Calculations on LiNbF6 (space group R-3) with HSE06 yield a calculated smallest direct gap of 7.428 eV.
Calculations on Ag3PS4 (space group I-42m) with HSE06 yield a calculated smallest direct gap of 2.561 eV. When Ag3PS4 (Pmn21) is measured, the band gap is 2.43 eV (powder, diffuse reflectance).
With HSE06+D3, we obtain for C2N4O4S3 (space group C2/c) (-2% biaxial strain in the (001) plane) a calculated smallest direct gap of 2.739 eV, an energy relative to the unstrained cell of 1.318 meV/atom and a mean in-plane stress, positive in tension of -0.451 GPa.
Calculations on Ga5Sb2AsTe3 (space group Pmm2) (on the lattice of Ga5Sb2AsSe3) with HISS yield a calculated smallest direct gap of 1.071 eV.